First-principles data

formula & space group & system & functional & atomic volume [Å³/atom] & observed \\
\hline
monoclinic InSeCl & P2$_{1}$/m & - & r2SCAN+rVV10 & 26.9 & - \\
rock-salt ZrS & Fm$\bar{3}$m & - & r2SCAN+rVV10 & 17.7 & ZrS (P4/nmm): volume = 19.88 Å³/atom (diffraction) \\
rhombohedral Rb$_{4}$Ta$_{3}$SbO$_{12}$ & R3m & - & r2SCAN & 13.1 & - \\
cubic MgAl & Pm$\bar{3}$m & - & r2SCAN & 18.8 & - \\
monoclinic Na$_{3}$Y$_{2}$Rh$_{9}$O$_{18}$ & C2/m & - & r2SCAN & 11.8 & - \\
rhombohedral Li$_{3}$FeF$_{6}$ & R$\bar{3}$ & - & HSE06 & 10.2 & - \\
LiFeSi & Pmmn & no spin & r2SCAN & 12.6 & - \\
tetragonal Y$_{2}$Au$_{2}$Pb & P4$_{2}$/mnm & - & r2SCAN & 23.9 & - \\
rhombohedral Li$_{2}$AlReO$_{6}$ & R3 & - & r2SCAN & 9.2 & - \\
rhombohedral La$_{2}$Ir$_{3}$Be & R$\bar{3}$m & - & PBE & 18.3 & - \\
hexagonal HfBeC & P$\bar{6}$m2 & - & r2SCAN & 10.0 & - \\
orthorhombic Cd$_{3}$IBr$_{5}$ & Pmn2$_{1}$ & - & HSE06+D3 & 29.2 & - \\